DFT results

In the lab, Li3Sb (Fm-3m) shows a volume of 17.64 Å³/atom (diffraction). Within r2SCAN, lithium antimonide (P4/mmm, No. 123) is found to have a mean atomic volume of 18.4 Å3/atom. Mg6S5Se (P3m1, No. 156) was studied in LDA (remark: doubtful: it includes the strain energy of another functional's geometry), where its formation energy from the elements equals -1.39 eV atom⁻¹. Within LDA, Al6SbAs5 (P3m1, No. 156) is found to have a mean atomic volume of 23.5 Å3/atom. Within SevenNet-0 (machine-learned potential), Li4Ag2ZnGe (R3m, No. 160) is found to have a G_Hill of 13.24 GPa, a modulus of elasticity (Hill average) of 36.17 GPa, a C11 of 73.87 GPa, a C12 of 36.31 GPa, a C13 of 26.99 GPa and a C33 of 76.11 GPa. pyrite-type silicon diphosphide (Pa-3, No. 205) was studied in LDA, where its near-Fermi-level density of states (DOS, window half-width ≈ 0.4 eV) equals 0.129 states/eV per atom. Within PET-OMat-S (machine-learned potential), PtVGeSi (Pm, No. 6) is found to have a frequency of the lowest Γ-point optical mode (negative values denote imaginary frequencies) of 80.37 cm⁻¹. ordered Ta0.5Nb0.5O2 (Pmn2_1, No. 31) was studied in r2SCAN, where its near-Fermi-level density of states (DOS, window half-width ≈ 0.4 eV) equals 0.382 states/eV per atom. Within PBE, HfTiO4 (P2/c) (+1% uniaxial strain along [001], other dimensions held) is found to have a calculated smallest direct gap of 3.033 eV. Within LDA, LaBiAl2O6 (P4/nbm, No. 125) is found to have a me* of 0.56 mₑ. Experiment gives Au (Fm-3m) a C12 of 157 GPa (fcc) and a C44 of 42 GPa (fcc). Au (Fm-3m) was studied in WC, where its near-Fermi-level density of states (DOS, window half-width ≈ 0.2 eV) equals 0.275 states/eV per atom, its Fermi velocity averaged over the Fermi surface equals 13.83 10⁵ m/s, its C12 equals 158.8 GPa and its C44 equals 40.80 GPa. Within r²SCAN+rVV10, a two-dimensional crystal of TiVHfS6 is found to have a largest local magnetic moment (spin contribution) of 1.017 μB. Within PBEsol, ordered In0.75Ga0.25P0.25As0.75 (Pm, No. 6) (-2.4% (100) biaxial strain) is found to have a distance from In to its farthest first-shell neighbor of 2.620 Å and a strain along the (100) plane normal of 2.512 %.